DFT results

We ran GFN1-xTB (tight binding) on rhombohedral B2NP (R3m, No. 160) (biaxially strained by +1% in the (0001) plane) and found that its E(ε) − E(0) is 2.528 meV atom⁻¹ and its average in-plane stress (tensile positive) is 4.466 GPa.
We ran DFT-PBEsol on tetragonal VO2 (I4_1/a, No. 88) (using the NbO2 cell parameters) and found that its near-Fermi-level density of states (DOS, window half-width ≈ 0.4 eV) is 0.544 states/eV per atom, its spin polarisation near the Fermi level is 98.77 % and its maximum spin magnetic moment on a single atom is 1.217 μB.
In the lab, unstrained FePt3 (Pm-3m) shows a volume of 14.42 Å³/atom (diffraction). When tetragonal FePt3 (P4/mmm, No. 123) (biaxially strained by +1.5% in the (001) plane) is calculated with DFT-PBEsol, the volume is 14.5 Å^3/atom.
When rhombohedral B5N3P2 (R3m, No. 160) is calculated with DFT (LDA), the near-Fermi-level density of states (DOS, window half-width ≈ 0.2 eV) is 0.057 states/eV per atom.
We ran DFT-PBE on orthorhombic MgLaCr5 (Pnma, No. 62) and found that its maximum spin magnetic moment on a single atom is 2.010 μB.
We ran PBE+U on monoclinic Co2Bi2Cr2O9 (P2_1/c, No. 14) and found that its maximum spin magnetic moment on a single atom is 2.690 μB.
We ran LAK on orthorhombic LiCaAlP2 (Pmmm, No. 47) (remark: doubtful) and found that its near-Fermi-level density of states (DOS, window half-width ≈ 0.2 eV) is 0.415 states/eV per atom.
When monoclinic WMo2S6 (Cm, No. 8) (+3% biaxial strain in (001), no Poisson relaxation) is calculated with PBE0@PBE, the calculated band-gap energy is 1.58 eV.
When NbTe2 (C2/m) is measured, the volume is 26.20 Å³/atom (diffraction). When rhombohedral NbTe2 (R3m, No. 160) is calculated with DFT (LDA), the volume is 24.6 Å^3/atom.
Measurements on unstrained FeS2 (Pnnm) find a volume of 13.61 Å³/atom (diffraction). When orthorhombic FeS2 (biaxially strained by +1% in the (001) plane) is calculated with PET-OMAD-S (machine-learned potential), the volume is 13.2 Å^3/atom.
When trigonal BaSrMg4Sb4 (P-3m1, No. 164) (using the BaSrMg4Bi4 cell parameters) is calculated with HSE06@PBE, the calculated lowest direct bandgap is 1.844 eV.
When a sheet of GeSSe is calculated with BLYP+SOC (remark: doubtful), the electron work function is 5.19 eV.
We ran DFT (LDA) on orthorhombic Cd2ZnF6 (Immm, No. 71) and found that its conduction-band effective mass is 0.36 mₑ.
We ran r2SCAN+rVV10 on hexagonal ScB3N4 (P-6m2, No. 187) and found that its near-Fermi-level density of states (DOS, window half-width ≈ 0.2 eV) is 0.125 states/eV per atom.
We ran DFT (LDA) on hexagonal AlB5P6 (P-62m, No. 189) and found that its volume is 16.3 Å^3/atom.
When FeSi-type RuSi (P2_13, No. 198) is calculated with DFT-PBEsol, the lowest ω_opt(Γ) (< 0 if imaginary) is 163.6 cm^-1.
We ran DFT (LDA) on rhombohedral Ni3Cu3Sn2 (R-3m, No. 166) and found that its near-Fermi-level density of states (DOS, window half-width ≈ 0.2 eV) is 0.430 states/eV per atom.
When orthorhombic TaNb2P3 (Amm2, No. 38) is calculated with optB88-vdW, the volume is 16.3 Å^3/atom.
When trigonal CsScMoWO8 (P3m1, No. 156) is calculated with DFT-PBE, the volume is 21.1 Å^3/atom.
We ran DFT-PBE on cubic Na3SbSe4 (I-43m) and found that its lowest ω_opt(Γ) (< 0 if imaginary) is 57.48 cm^-1 and its birefringence (n_e − n_o) is 0.000.
We ran PBE+U on orthorhombic Sr3Ru2CrO9 (Cmcm, No. 63) and found that its lattice parameter a is 5.622 Å, its b lattice parameter is 9.706 Å and its length of lattice vector c is 13.88 Å.
We ran PBE+D3(BJ) on trigonal GaAlNP (P3m1, No. 156) and found that its volume is 15.2 Å^3/atom.
We ran DFT-PBE on orthorhombic Ag3CuIn8 (C222, No. 21) (uniaxial strain ε = -2.4% along [100]) (remark: doubtful) and found that its E(ε) − E(0) is 1.211 meV atom⁻¹.
When sinoite (Si2N2O) (biaxially strained by +2.4% in the (001) plane) is calculated with HSE06@PBE, the calculated band-gap energy is 6.17 eV.